First-principles data

- LiSbSe2 (No. 141): DFT (r2SCAN) volume 23.1 Å³/atom
- Li2Cu2ZrSe4 (No. 121): DFT (r2SCAN) volume 22.8 Å³/atom
- SiSeS (No. 12): r²SCAN+rVV10 volume 26.3 Å³/atom
- SrV4O8 (No. 12): r²SCAN+U volume 13.6 Å³/atom
- YCo9Si4 (No. 140): DFT (r2SCAN) volume 12.1 Å³/atom
- pyrite-type RuS2 (Pa-3): DFT (r2SCAN) volume 14.9 Å³/atom [measured: volume 14.72 Å³/atom (diffraction)]
- Zr2Ti2C3 (No. 12): DFT (r2SCAN) volume 13.4 Å³/atom
- B2 iron monoaluminide, no spin: DFT (r2SCAN) volume 11.4 Å³/atom [measured: FeAl (Pm-3m): volume 12.32 Å³/atom (diffraction)]
- beta-Ti3Au (No. 223): DFT (PBEsol) volume 16.0 Å³/atom [measured: volume 16.54 Å³/atom (diffraction)]
- Mn3Ga2Al2 (No. 65): DFT (r2SCAN) volume 14.4 Å³/atom
- SrAlSiN3 (Cc): DFT (r2SCAN) volume 12.2 Å³/atom
- dithallium trisulfide (Tl2S3) (No. 36): r²SCAN+rVV10 volume 26.0 Å³/atom
- Cr2(PO4)(P2O7) (Cc): hybrid DFT (HSE06) volume 11.9 Å³/atom
- Co10OsB3 (No. 225): DFT (r2SCAN) volume 9.9 Å³/atom
- Co5Ir3 (No. 15): DFT (r2SCAN) volume 12.2 Å³/atom
- rubidium closo-dodecaborate (Rb2B12H12) (No. 202): DFT (r2SCAN) volume 12.3 Å³/atom [measured: volume 12.28 Å³/atom (diffraction)]
- SmMgTl (No. 189): r²SCAN+rVV10 volume 25.9 Å³/atom [measured: volume 25.92 Å³/atom (diffraction)]
- Zr5Sn3O (P63/mcm): DFT (PBEsol) volume 19.2 Å³/atom
- GdAsO3 (No. 14): DFT (r2SCAN) volume 13.0 Å³/atom
- NaCu3Ru4O12 (Im-3): DFT (r2SCAN) volume 10.1 Å³/atom [measured: volume 10.16 Å³/atom (diffraction)]
- (NH4)2(H3PO4)(SO4) (Pc): r²SCAN+rVV10 volume 8.7 Å³/atom
- Zr6PtSb2 (No. 189): DFT (r2SCAN) volume 22.0 Å³/atom
- Sn3Se4 (No. 166): optB86b-vdW volume 26.7 Å³/atom
- KNa3Mg4F12 (No. 6): DFT (r2SCAN) volume 11.6 Å³/atom
- Bi2O2(SO4) (No. 15): DFT (r2SCAN) volume 13.1 Å³/atom
- SnV3O9 (No. 9): r²SCAN+U volume 16.2 Å³/atom
- V3W3Si2 (R32): r²SCAN+rVV10 volume 13.7 Å³/atom
- Y2ZrN3 (No. 12): DFT (r2SCAN) volume 13.6 Å³/atom
- LiSi2P3 (Cmc21): LAK volume 19.4 Å³/atom
- GaSnO3 (P-31m): DFT (r2SCAN) volume 14.7 Å³/atom
- AcAlO3 (No. 221): DFT (r2SCAN) volume 11.5 Å³/atom
- C3H6ON2 (No. 88): r²SCAN+rVV10 volume 7.7 Å³/atom [measured: volume 7.97 Å³/atom (100 K, diffraction)]